Relaxed structures from a DFT study of interstitial Ag in BN (F-43m)

They can include metastable forms and reference structures, such as a clean host or a free molecule. Learned potentials proposed many of the starting structures, and made any amorphous part.

A periodic cell (AgB64N64, charge +1), relaxed in DD-RSH-CAM with forces of up to 0.27 eV/Å left:
129
Lattice="-7.2194 0 7.2194 0 7.2194 7.2194 -7.2194 7.2194 0" pbc="T T T"
B -1.725 3.303 1.742
B -3.912 5.495 1.752
B -5.462 7.237 1.823
B -7.197 8.971 1.823
N -2.502 2.404 2.516
N -4.81 4.714 2.517
N -6.373 6.347 2.724
N -8.086 8.061 2.724
Ag -3.531 3.676 3.531
B -5.5 5.443 3.61
B -7.232 7.202 3.627
B -8.991 8.933 3.609
B -5.425 9.009 3.639
B -3.657 7.217 3.666
B -7.219 10.779 3.663
B -1.737 5.483 3.913
N -6.337 4.499 4.524
N -8.133 6.3 4.53
N -4.523 6.303 4.529
N -9.934 8.096 4.523
N -6.325 8.109 4.531
N -8.131 9.912 4.528
N -4.656 2.557 4.662
N -2.509 4.707 4.811
B -5.435 3.57 5.444
B -7.226 5.402 5.425
B -9.031 7.207 5.425
B -5.428 7.21 5.436
B -10.862 8.998 5.443
B -7.224 9.007 5.436
B -3.629 9.009 5.435
B -5.424 10.805 5.434
B -3.6 5.442 5.506
B -1.815 7.235 5.468
B -8.991 10.834 5.507
B -7.198 12.619 5.468
N -6.338 2.697 6.344
N -8.129 4.499 6.329
N -4.517 4.499 6.342
N -9.934 6.303 6.33
N -6.324 6.304 6.33
N -11.736 8.095 6.344
N -8.13 8.11 6.33
N -4.524 8.109 6.332
N -9.934 9.916 6.341
N -6.325 9.91 6.332
N -2.718 6.346 6.378
N -8.087 11.716 6.377
B -7.203 3.595 7.212
B -9.006 5.426 7.201
B -5.416 5.402 7.234
B -10.838 7.23 7.212
B -7.214 7.22 7.223
B -3.619 7.201 7.24
B -12.639 9.013 7.234
B -9.031 9.018 7.234
B -5.426 9.008 7.234
B -1.813 8.972 7.206
B -10.835 10.818 7.24
B -7.232 10.816 7.24
B -3.652 10.78 7.229
B -5.459 12.62 7.206
B -7.23 14.423 7.237
B -9.027 12.626 7.255
N -8.057 2.647 8.065
N -9.912 4.515 8.139
N -6.323 4.498 8.135
N -8.12 6.314 8.124
N -4.523 6.3 8.139
N -11.785 6.375 8.065
N -13.542 8.111 8.131
N -9.935 8.11 8.135
N -6.323 8.11 8.136
N -2.717 8.062 8.094
N -11.741 9.912 8.141
N -8.133 9.911 8.139
N -4.521 9.913 8.139
N -9.934 11.719 8.141
N -6.371 11.717 8.094
N -8.129 13.523 8.136
B -7.194 5.426 9.013
B -9.007 7.24 9.013
B -5.416 7.207 9.039
B -3.597 8.934 9
B -10.837 9.016 9.043
B -7.226 9.018 9.039
B -12.637 10.816 9.043
B -9.034 10.816 9.041
B -5.5 10.837 9
B -10.837 12.619 9.042
B -7.248 12.627 9.036
B -9.026 14.405 9.035
B -9.593 4.838 9.591
N -8.135 4.516 9.92
N -9.919 6.299 9.921
N -6.324 6.303 9.94
N -11.741 8.103 9.944
N -8.131 8.11 9.94
N -4.517 8.097 9.94
N -13.55 9.911 9.944
N -9.938 9.911 9.944
N -6.336 9.916 9.94
N -11.742 11.715 9.944
N -8.136 11.719 9.941
N -9.934 13.517 9.94
B -7.205 7.228 10.844
B -9.035 9.016 10.844
B -10.838 10.815 10.846
B -7.233 10.817 10.843
B -12.638 12.617 10.845
B -9.034 12.619 10.845
B -10.835 14.419 10.843
B -5.436 8.996 10.87
N -9.937 8.104 11.748
N -6.338 8.095 11.741
N -11.741 9.912 11.748
N -8.136 9.912 11.747
N -13.55 11.715 11.747
N -9.938 11.715 11.747
N -11.741 13.517 11.747
N -8.06 6.373 11.789
B -7.226 9.014 12.646
B -9.035 10.816 12.646
B -10.837 12.618 12.646
B -12.639 14.426 12.647
N -8.125 8.111 13.547
N -13.542 13.528 13.548
N -9.936 9.912 13.556
N -11.74 11.716 13.557

A periodic cell (AgB64N64, net moment 1 μB), relaxed in DD-RSH-CAM with forces of up to 0.20 eV/Å left:
129
Lattice="-7.2194 0 7.2194 0 7.2194 7.2194 -7.2194 7.2194 0" pbc="T T T"
B -3.599 3.579 0.028
B -4.347 5.462 1.762
B -5.507 7.273 1.843
B -7.202 8.998 1.824
N -2.491 2.482 2.532
N -5.067 4.662 2.564
N -6.414 6.374 2.743
N -8.098 8.082 2.728
Ag -3.639 3.756 3.456
B -9.033 5.402 3.634
B -10.824 7.209 3.631
B -7.257 7.229 3.64
B -3.598 7.194 3.644
B -8.994 8.979 3.6
B -5.41 9.003 3.64
B -7.189 10.797 3.646
B -5.426 1.768 3.658
B -5.582 5.458 3.676
N -8.139 6.305 4.542
N -4.516 6.296 4.516
N -9.929 8.105 4.527
N -6.319 8.109 4.536
N -8.112 9.912 4.528
N -6.364 4.497 4.558
N -4.647 2.564 4.657
N -2.496 4.691 4.733
B -7.213 1.787 5.436
B -9.021 3.593 5.436
B -10.826 5.398 5.441
B -7.231 5.399 5.445
B -12.63 7.203 5.432
B -9.033 7.21 5.437
B -5.413 7.209 5.435
B -1.789 7.212 5.45
B -10.855 9.002 5.439
B -7.222 9.009 5.433
B -3.605 9.004 5.438
B -5.409 10.802 5.438
B -7.202 12.619 5.444
B -5.425 3.564 5.453
B -3.563 5.423 5.467
B -8.994 10.842 5.462
N -8.102 4.495 6.326
N -4.499 4.494 6.333
N -6.308 6.301 6.332
N -8.123 8.103 6.336
N -4.509 8.107 6.333
N -9.929 9.912 6.333
N -6.319 9.904 6.331
N -6.324 2.69 6.35
N -9.927 6.289 6.353
N -2.705 6.337 6.365
N -11.725 8.087 6.353
N -8.1 11.712 6.357
B -7.186 3.583 7.229
B -8.965 5.396 7.218
B -5.397 5.396 7.234
B -10.831 7.211 7.231
B -7.2 7.208 7.233
B -3.6 7.202 7.239
B -12.63 9.009 7.238
B -9.033 9.004 7.231
B -5.413 9.007 7.233
B -1.789 8.993 7.23
B -10.824 10.811 7.232
B -7.258 10.801 7.213
B -9.026 12.621 7.242
B -5.507 12.601 7.169
B -7.233 14.427 7.234
N -11.887 6.392 8.046
N -8.038 2.659 8.095
N -9.758 4.423 8.098
N -6.294 4.492 8.137
N -8.086 6.303 8.136
N -4.504 6.3 8.139
N -13.554 8.123 8.135
N -6.308 8.107 8.138
N -2.705 8.075 8.103
N -11.724 9.903 8.14
N -8.14 9.897 8.135
N -4.516 9.924 8.144
N -9.927 11.714 8.14
N -6.413 11.697 8.066
N -8.134 13.525 8.134
N -9.927 8.086 8.15
B -8.889 3.465 9.01
B -7.179 5.393 9.048
B -8.964 7.223 9.045
B -5.397 7.206 9.045
B -10.826 9.001 9.043
B -7.23 8.997 9.043
B -3.562 8.972 9.019
B -12.618 10.807 9.045
B -9.033 10.807 9.04
B -5.584 10.767 8.983
B -10.825 12.618 9.043
B -7.272 12.629 9.033
B -9.025 14.42 9.04
B -10.11 5.096 9.347
N -6.294 6.302 9.947
N -11.729 8.091 9.941
N -8.102 8.114 9.944
N -4.499 8.105 9.945
N -13.515 9.899 9.949
N -9.928 9.902 9.946
N -6.364 9.883 9.943
N -11.722 11.711 9.947
N -8.137 11.715 9.944
N -9.926 13.52 9.945
N -8.053 4.479 9.961
N -9.752 6.342 10.019
B -9.02 9.005 10.848
B -7.187 7.213 10.858
B -10.825 10.81 10.851
B -7.243 10.807 10.854
B -12.618 12.616 10.854
B -8.889 5.436 10.977
N -6.324 8.09 11.749
N -8.037 6.345 11.783
N -9.921 8.102 11.752
N -11.723 9.905 11.753
N -8.129 9.905 11.754
N -13.514 11.711 11.76
N -9.928 11.713 11.756
N -11.724 13.518 11.756
N -8.117 8.11 13.55
N -13.554 13.524 13.536
N -9.922 9.907 13.558
N -11.73 11.718 13.567

A periodic cell (AgB64N64, charge -1), relaxed in DD-RSH-CAM with forces of up to 0.28 eV/Å left:
129
Lattice="-7.2194 0 7.2194 0 7.2194 7.2194 -7.2194 7.2194 0" pbc="T T T"
B -1.785 1.777 0.015
B -3.583 3.589 0.044
B -4.359 5.492 1.737
B -3.559 1.767 1.805
B -9.025 7.203 1.822
B -5.52 7.27 1.828
B -7.204 9.001 1.822
N -2.487 2.489 2.533
N -5.094 4.654 2.559
N -6.425 6.381 2.742
N -8.1 8.084 2.73
Ag -3.635 3.781 3.441
B -9.032 5.401 3.637
B -10.824 7.211 3.633
B -7.259 7.229 3.638
B -3.575 7.18 3.636
B -8.997 8.985 3.596
B -5.404 8.995 3.638
B -7.185 10.799 3.643
B -5.422 1.774 3.66
B -5.581 5.442 3.654
N -8.142 6.303 4.547
N -4.51 6.294 4.512
N -9.93 8.104 4.53
N -6.318 8.106 4.536
N -8.108 9.91 4.529
N -6.365 4.495 4.559
N -4.648 2.559 4.662
N -2.486 4.69 4.731
B -7.213 1.788 5.436
B -9.018 3.592 5.44
B -5.421 3.562 5.448
B -10.828 5.396 5.449
B -7.227 5.394 5.445
B -12.635 7.204 5.431
B -9.038 7.205 5.445
B -5.405 7.203 5.428
B -1.783 7.21 5.449
B -10.861 9.003 5.438
B -7.221 9.007 5.432
B -3.599 9.002 5.441
B -5.405 10.802 5.444
B -7.204 12.621 5.441
B -3.557 5.418 5.455
B -8.996 10.845 5.457
N -8.098 4.493 6.327
N -4.495 4.492 6.331
N -6.304 6.299 6.332
N -8.123 8.099 6.339
N -4.507 8.106 6.333
N -9.93 9.908 6.335
N -6.319 9.902 6.331
N -6.324 2.69 6.35
N -9.934 6.283 6.364
N -2.702 6.336 6.365
N -11.731 8.088 6.351
N -8.101 11.709 6.356
B -7.185 3.579 7.232
B -8.964 5.381 7.232
B -5.393 5.393 7.232
B -10.861 7.198 7.24
B -7.198 7.203 7.237
B -3.595 7.204 7.238
B -12.634 9.01 7.238
B -9.039 8.994 7.235
B -5.406 9.011 7.236
B -10.823 10.808 7.23
B -7.262 10.801 7.211
B -9.026 12.62 7.239
B -5.525 12.613 7.165
B -7.236 14.43 7.231
N -11.963 6.408 8.016
N -8.032 2.655 8.1
N -9.725 4.399 8.11
N -6.288 4.49 8.137
N -8.08 6.298 8.141
N -4.502 6.3 8.14
N -13.564 8.133 8.135
N -6.305 8.106 8.139
N -2.704 8.077 8.105
N -11.722 9.901 8.141
N -8.143 9.891 8.135
N -4.516 9.925 8.143
N -9.926 11.712 8.14
N -6.427 11.696 8.054
N -8.137 13.527 8.132
N -9.934 8.072 8.157
B -8.889 3.482 9.007
B -5.394 7.208 9.048
B -10.827 8.991 9.044
B -7.227 8.996 9.047
B -12.616 10.803 9.046
B -9.032 10.804 9.04
B -5.592 10.786 8.992
B -10.823 12.617 9.044
B -7.271 12.628 9.032
B -7.177 5.387 9.055
B -8.959 7.211 9.063
B -10.193 5.183 9.286
N -6.288 6.302 9.95
N -11.725 8.081 9.936
N -8.095 8.115 9.948
N -4.496 8.108 9.947
N -9.927 9.9 9.947
N -6.367 9.88 9.943
N -11.719 11.71 9.949
N -8.139 11.713 9.945
N -9.926 13.519 9.946
N -8.038 4.476 9.965
N -13.508 9.895 9.95
N -9.705 6.339 10.055
B -7.184 7.212 10.863
B -9.016 9.003 10.851
B -10.823 10.806 10.854
B -7.239 10.807 10.854
B -12.617 12.615 10.857
B -8.88 5.441 10.966
N -6.322 8.092 11.749
N -8.027 6.342 11.79
N -9.915 8.104 11.756
N -11.719 9.902 11.755
N -8.129 9.906 11.755
N -13.509 11.708 11.763
N -9.928 11.711 11.758
N -11.723 13.518 11.757
N -13.567 13.525 13.523
N -8.117 8.112 13.55
N -9.918 9.907 13.559
N -11.729 11.721 13.572

A periodic cell (AgB64N64, charge -2, net moment 1 μB), relaxed in DD-RSH-CAM with forces of up to 0.27 eV/Å left:
129
Lattice="-7.2194 0 7.2194 0 7.2194 7.2194 -7.2194 7.2194 0" pbc="T T T"
B -1.785 1.779 0.015
B -3.585 3.61 0.062
B -3.558 1.776 1.805
B -4.392 5.572 1.824
B -9.023 7.206 1.82
B -5.476 7.238 1.822
B -7.202 8.994 1.818
N -2.484 2.493 2.534
N -5.129 4.633 2.574
N -6.443 6.378 2.742
N -8.102 8.085 2.733
Ag -3.633 3.792 3.432
B -9.031 5.4 3.638
B -5.588 5.434 3.642
B -3.592 7.145 3.595
B -10.825 7.213 3.634
B -7.26 7.224 3.635
B -8.997 8.988 3.595
B -5.397 8.992 3.633
B -7.18 10.796 3.643
B -5.427 1.778 3.659
N -4.514 6.291 4.517
N -9.931 8.106 4.53
N -6.315 8.105 4.535
N -8.104 9.908 4.53
N -6.377 4.492 4.57
N -8.146 6.304 4.551
N -4.653 2.562 4.66
N -2.482 4.689 4.726
B -7.214 1.787 5.438
B -3.648 1.787 5.435
B -9.021 3.589 5.444
B -5.427 3.562 5.446
B -7.23 5.392 5.447
B -3.558 5.418 5.445
B -12.638 7.204 5.436
B -9.04 7.204 5.448
B -5.398 7.199 5.424
B -1.786 7.21 5.444
B -7.216 9.006 5.432
B -3.595 8.999 5.439
B -7.203 12.623 5.445
B -10.827 5.396 5.456
B -8.996 10.846 5.454
B -5.399 10.805 5.45
N -8.099 4.492 6.328
N -4.495 4.491 6.33
N -6.303 6.299 6.332
N -11.731 8.093 6.345
N -8.121 8.099 6.338
N -4.506 8.106 6.332
N -9.93 9.908 6.333
N -6.316 9.901 6.332
N -6.326 2.69 6.353
N -9.931 6.284 6.362
N -2.704 6.335 6.363
N -8.101 11.705 6.355
B -7.188 3.578 7.233
B -8.96 5.38 7.234
B -5.392 5.392 7.229
B -10.878 7.19 7.242
B -7.196 7.202 7.236
B -3.595 7.205 7.235
B -12.639 9.003 7.24
B -9.041 8.991 7.237
B -5.399 9.016 7.239
B -10.824 10.806 7.227
B -7.257 10.804 7.215
B -9.023 12.621 7.235
B -5.494 12.63 7.179
B -7.232 14.431 7.232
N -11.965 6.426 7.98
N -8.032 2.656 8.104
N -9.709 4.407 8.114
N -6.285 4.489 8.137
N -8.071 6.299 8.137
N -4.5 6.3 8.139
N -13.567 8.132 8.139
N -6.302 8.107 8.137
N -2.705 8.078 8.105
N -11.722 9.9 8.139
N -8.144 9.889 8.133
N -4.513 9.926 8.143
N -9.926 11.712 8.139
N -6.429 11.699 8.054
N -8.142 13.527 8.131
N -9.932 8.071 8.155
B -8.888 3.491 9.006
B -5.392 7.211 9.047
B -10.827 8.987 9.045
B -7.23 8.995 9.048
B -12.615 10.799 9.045
B -9.03 10.801 9.041
B -5.595 10.791 8.997
B -10.822 12.616 9.043
B -7.27 12.629 9.034
B -7.175 5.386 9.054
B -8.951 7.206 9.063
B -10.223 5.201 9.259
N -6.285 6.302 9.949
N -11.72 8.094 9.934
N -8.094 8.114 9.947
N -4.496 8.109 9.947
N -13.508 9.892 9.95
N -9.926 9.9 9.946
N -6.376 9.871 9.944
N -11.718 11.709 9.949
N -8.142 11.71 9.947
N -9.926 13.519 9.945
N -8.027 4.472 9.966
N -9.673 6.33 10.044
B -7.187 7.21 10.863
B -9.022 8.996 10.853
B -10.822 10.803 10.856
B -7.242 10.803 10.857
B -12.615 12.614 10.86
B -8.875 5.438 10.956
N -6.325 8.09 11.748
N -8.025 6.338 11.79
N -9.918 8.095 11.751
N -11.718 9.902 11.757
N -8.133 9.901 11.757
N -13.506 11.707 11.766
N -9.927 11.711 11.758
N -11.722 13.518 11.758
N -13.571 13.522 13.521
N -8.119 8.111 13.55
N -9.919 9.908 13.564
N -11.723 11.722 13.573

A periodic cell (AgB64N64, charge -3), relaxed in DD-RSH-CAM with forces of up to 0.28 eV/Å left:
129
Lattice="-7.2194 0 7.2194 0 7.2194 7.2194 -7.2194 7.2194 0" pbc="T T T"
B -1.776 1.785 0.014
B -7.228 7.221 0.016
B -3.574 3.601 0.051
B -3.555 1.774 1.8
B -9.022 7.205 1.818
B -5.481 7.237 1.82
B -7.197 9 1.819
B -4.382 5.703 1.995
N -2.482 2.492 2.531
N -5.129 4.628 2.588
N -6.466 6.367 2.745
N -8.103 8.088 2.731
B -3.909 6.781 3.196
Ag -3.633 3.783 3.428
B -9.03 5.398 3.641
B -10.822 7.213 3.635
B -7.262 7.224 3.632
B -8.995 8.99 3.593
B -5.382 8.992 3.631
B -7.176 10.8 3.64
B -5.427 1.78 3.662
B -5.62 5.402 3.66
N -4.56 6.253 4.512
N -9.931 8.108 4.532
N -6.314 8.106 4.532
N -8.105 9.913 4.528
N -6.394 4.478 4.581
N -8.146 6.305 4.555
N -4.653 2.562 4.666
N -2.484 4.697 4.724
B -7.215 1.793 5.446
B -3.564 5.436 5.433
B -12.637 7.206 5.439
B -5.386 7.198 5.409
B -10.868 9.007 5.442
B -7.212 9.008 5.429
B -5.388 10.802 5.446
B -7.199 12.632 5.445
B -9.011 3.59 5.45
B -5.429 3.564 5.452
B -10.822 5.394 5.456
B -7.23 5.391 5.454
B -9.039 7.204 5.45
B -8.996 10.857 5.454
N -8.096 4.499 6.337
N -4.494 4.494 6.331
N -6.301 6.301 6.332
N -8.12 8.101 6.34
N -4.498 8.105 6.328
N -9.93 9.912 6.335
N -6.312 9.902 6.33
N -6.321 2.694 6.358
N -9.929 6.285 6.365
N -2.704 6.342 6.359
N -11.731 8.093 6.352
N -8.099 11.712 6.356
B -7.183 3.581 7.237
B -8.962 5.381 7.237
B -5.39 5.395 7.228
B -7.19 7.202 7.236
B -3.591 7.208 7.227
B -12.641 9.005 7.248
B -9.04 8.994 7.243
B -5.391 9.012 7.232
B -10.826 10.811 7.23
B -7.251 10.81 7.214
B -9.028 12.63 7.232
B -5.482 12.63 7.189
B -10.881 7.184 7.254
N -11.959 6.412 7.99
N -8.029 2.664 8.108
N -9.724 4.399 8.099
N -6.282 4.493 8.139
N -8.066 6.302 8.135
N -4.499 6.301 8.14
N -13.579 8.138 8.13
N -6.298 8.107 8.139
N -2.701 8.079 8.104
N -11.719 9.906 8.14
N -8.14 9.892 8.138
N -4.507 9.925 8.141
N -9.926 11.714 8.141
N -6.418 11.701 8.054
N -8.141 13.527 8.13
N -9.932 8.072 8.162
B -8.887 3.493 9.006
B -5.39 7.211 9.048
B -12.612 10.802 9.046
B -9.033 10.799 9.049
B -5.581 10.8 8.999
B -10.821 12.618 9.043
B -7.27 12.63 9.037
B -7.173 5.388 9.055
B -8.948 7.206 9.075
B -10.829 8.988 9.059
B -7.227 8.995 9.057
B -10.219 5.174 9.226
N -11.757 8.127 9.907
N -4.493 8.11 9.949
N -6.37 9.874 9.946
N -11.715 11.712 9.95
N -8.143 11.709 9.949
N -9.925 13.52 9.948
N -8.025 4.472 9.966
N -9.646 6.3 10.015
N -6.282 6.304 9.951
N -8.089 8.115 9.954
N -13.505 9.899 9.952
N -9.924 9.902 9.954
B -7.187 7.216 10.868
B -9.029 8.986 10.894
B -10.817 10.798 10.858
B -7.242 10.801 10.866
B -12.612 12.616 10.859
B -8.874 5.455 10.959
N -8.02 6.346 11.793
N -6.321 8.094 11.754
N -9.838 8.174 11.828
N -11.71 9.904 11.757
N -8.113 9.92 11.762
N -13.501 11.71 11.765
N -9.923 11.712 11.761
N -11.719 13.52 11.76
B -10.772 8.987 12.645
B -9.016 7.252 12.652
N -13.56 13.524 13.526
N -8.099 8.115 13.569
N -9.91 9.926 13.578
N -11.718 11.719 13.572

A periodic cell (AgB64N64, charge +3), relaxed in DD-RSH-CAM with forces of up to 0.19 eV/Å left:
129
Lattice="-7.2194 0 7.2194 0 7.2194 7.2194 -7.2194 7.2194 0" pbc="T T T"
B -0.005 0.006 0.004
B -1.809 1.811 0.002
B -3.614 3.615 0.004
B -5.419 5.42 0.019
B -3.609 1.838 1.804
B -5.418 3.625 1.82
B -1.837 3.61 1.804
B -7.215 5.421 1.82
B -3.623 5.419 1.82
B -9.001 7.231 1.804
B -5.42 7.216 1.82
B -7.23 9.002 1.804
N -2.716 2.717 2.708
N -4.519 4.52 2.719
N -6.319 6.321 2.719
N -8.122 8.123 2.708
B -3.51 0.11 3.62
B -5.414 1.84 3.63
B -1.809 1.811 3.616
B -0.109 3.511 3.62
B -7.219 3.621 3.629
B -3.62 3.621 3.619
B -8.999 5.425 3.63
B -5.419 5.42 3.621
B -1.839 5.416 3.63
B -7.218 7.219 3.619
B -3.619 7.22 3.629
B -5.424 9 3.63
N -4.515 2.722 4.53
N -6.32 4.519 4.527
N -2.721 4.516 4.53
N -8.118 6.325 4.53
N -4.518 6.321 4.527
N -6.324 8.119 4.53
N -9.874 8.185 4.522
N -8.184 9.875 4.522
B -7.229 1.817 5.433
B -3.597 1.84 5.438
B -9.023 3.61 5.433
B -5.423 3.616 5.42
B -1.839 3.598 5.438
B -7.223 5.416 5.42
B -3.615 5.424 5.42
B -9 7.243 5.438
B -5.415 7.224 5.42
B -1.816 7.23 5.433
B -7.241 9.001 5.439
B -3.609 9.024 5.433
B -10.724 5.484 5.481
B -12.574 7.336 5.481
B -5.483 10.724 5.481
B -7.334 12.576 5.481
N -6.322 2.721 6.341
N -8.119 4.518 6.34
N -4.516 4.517 6.327
N -6.323 6.324 6.327
N -2.72 6.323 6.341
N -8.123 8.124 6.347
N -4.517 8.12 6.341
N -9.935 9.936 6.347
N -9.88 6.343 6.379
N -11.716 8.179 6.379
N -6.342 9.881 6.379
N -8.178 11.717 6.379
B -5.419 5.421 7.129
B -7.271 3.568 7.195
B -9.031 5.421 7.246
B -7.23 7.232 7.235
B -3.567 7.272 7.196
B -12.638 9.028 7.246
B -5.42 9.032 7.246
B -10.828 10.829 7.235
B -9.027 12.639 7.246
B -10.822 7.237 7.269
B -9.029 9.03 7.254
B -7.236 10.823 7.269
N -8.127 2.712 8.128
N -9.942 4.518 8.124
N -11.736 6.323 8.134
N -8.157 6.329 8.126
N -13.54 8.116 8.124
N -2.711 8.128 8.128
N -6.327 8.158 8.127
N -11.73 9.902 8.127
N -4.517 9.944 8.124
N -9.901 11.731 8.126
N -6.322 11.737 8.134
N -8.115 13.542 8.124
N -6.285 4.555 8.184
N -4.553 6.286 8.184
N -9.926 8.132 8.16
N -8.131 9.927 8.159
B -7.376 5.447 9.028
B -5.446 7.377 9.028
B -12.612 10.682 9.028
B -10.681 12.613 9.028
B -9.049 7.232 9.059
B -10.827 9.01 9.058
B -7.231 9.05 9.059
B -9.009 10.828 9.058
B -5.419 5.42 9.153
N -6.392 6.392 9.794
N -11.666 11.667 9.793
N -8.158 4.511 9.936
N -9.94 6.32 9.945
N -11.738 8.119 9.945
N -4.51 8.159 9.937
N -13.548 9.901 9.937
N -6.319 9.941 9.945
N -8.118 11.739 9.945
N -9.899 13.549 9.936
N -8.129 8.13 9.958
N -9.928 9.93 9.958
B -7.26 7.261 10.881
B -9.029 9.03 10.861
B -10.798 10.799 10.881
Ag -12.639 12.639 11.387
N -8.136 6.305 11.748
N -6.304 8.137 11.748
N -11.754 9.923 11.748
N -9.922 11.755 11.748
N -9.933 8.125 11.751
N -8.124 9.935 11.751
N -13.851 11.428 11.912
N -11.427 13.851 11.912
N -8.125 8.126 13.542
N -9.933 9.934 13.542
N -11.757 11.758 13.52
N -13.52 13.521 13.521

A periodic cell (AgB64N64, charge +3), relaxed in DD-RSH-CAM with forces of up to 0.13 eV/Å left:
129
Lattice="-7.2194 0 7.2194 0 7.2194 7.2194 -7.2194 7.2194 0" pbc="T T T"
B -1.81 1.811 0.008
B -3.613 3.614 0.019
B -5.419 5.42 0.032
B -7.225 7.226 0.019
B -3.609 1.832 1.811
B -5.418 3.622 1.827
B -1.831 3.61 1.811
B -7.218 5.422 1.827
B -3.62 5.419 1.827
B -9.007 7.231 1.811
B -5.421 7.219 1.827
B -7.23 9.009 1.811
N -2.713 2.714 2.716
N -4.517 4.518 2.725
N -6.321 6.322 2.725
N -8.125 8.126 2.716
B -5.418 1.833 3.634
B -1.81 1.811 3.614
B -7.221 3.618 3.63
B -3.618 3.62 3.624
B -9.007 5.422 3.634
B -5.419 5.42 3.623
B -1.832 5.419 3.634
B -7.22 7.221 3.623
B -3.617 7.222 3.631
B -10.758 7.301 3.625
B -5.42 9.007 3.634
B -7.3 10.759 3.625
N -4.515 2.717 4.532
N -6.322 4.518 4.528
N -2.715 4.516 4.532
N -8.123 6.324 4.532
N -4.516 6.323 4.528
N -6.323 8.124 4.532
N -9.886 8.173 4.536
N -8.172 9.887 4.536
B -7.232 1.813 5.433
B -9.026 3.607 5.434
B -5.424 3.613 5.417
B -7.226 5.415 5.417
B -3.612 5.426 5.417
B -9.002 7.235 5.444
B -5.414 7.227 5.417
B -1.812 7.233 5.433
B -7.234 9.003 5.444
B -3.606 9.027 5.434
B -10.824 9.056 5.444
B -9.055 10.825 5.444
B -10.749 5.45 5.502
B -12.607 7.311 5.502
B -5.45 10.749 5.502
B -7.309 12.609 5.502
N -6.324 2.717 6.338
N -8.122 4.516 6.338
N -4.513 4.514 6.32
N -6.325 6.326 6.32
N -2.716 6.325 6.338
N -8.124 8.125 6.345
N -4.515 8.123 6.338
N -9.933 9.935 6.345
N -9.886 6.336 6.38
N -11.723 8.173 6.381
N -6.335 9.887 6.381
N -8.171 11.724 6.38
B -5.419 5.42 7.113
B -7.272 3.567 7.191
B -9.035 5.418 7.244
B -7.233 7.234 7.227
B -3.566 7.273 7.191
B -12.641 9.023 7.244
B -5.417 9.036 7.244
B -10.825 10.826 7.227
B -9.022 12.642 7.244
B -10.824 7.235 7.274
B -9.029 9.03 7.252
B -7.234 10.825 7.274
N -8.125 2.714 8.132
N -9.936 4.517 8.135
N -11.734 6.324 8.144
N -8.165 6.329 8.112
N -13.542 8.123 8.135
N -2.713 8.126 8.132
N -6.328 8.167 8.112
N -11.73 9.893 8.112
N -4.516 9.937 8.135
N -9.892 11.731 8.112
N -6.323 11.735 8.144
N -8.122 13.543 8.135
N -6.289 4.551 8.162
N -4.55 6.29 8.162
N -9.927 8.132 8.157
N -8.131 9.928 8.157
B -7.378 5.456 9.007
B -5.455 7.38 9.007
B -12.602 10.681 9.007
B -10.68 12.604 9.006
B -5.419 5.421 9.115
B -9.048 7.233 9.054
B -10.826 9.01 9.055
B -7.232 9.05 9.054
B -9.009 10.827 9.055
N -6.415 6.417 9.733
N -11.643 11.643 9.734
N -8.143 4.519 9.941
N -9.935 6.322 9.948
N -11.737 8.124 9.948
N -4.518 8.145 9.941
N -13.54 9.916 9.941
N -6.321 9.936 9.948
N -8.123 11.738 9.948
N -9.915 13.541 9.941
N -8.13 8.132 9.953
N -9.928 9.929 9.953
B -7.258 7.26 10.87
B -9.029 9.03 10.857
B -10.8 10.801 10.87
Ag -12.638 12.64 11.234
N -8.126 6.309 11.748
N -9.931 8.128 11.75
N -6.307 8.128 11.748
N -11.75 9.932 11.748
N -8.127 9.932 11.75
N -9.931 11.751 11.748
N -13.838 11.439 11.988
N -11.44 13.839 11.987
N -8.126 8.127 13.548
N -9.932 9.933 13.547
N -11.746 11.747 13.548
N -13.531 13.532 13.548
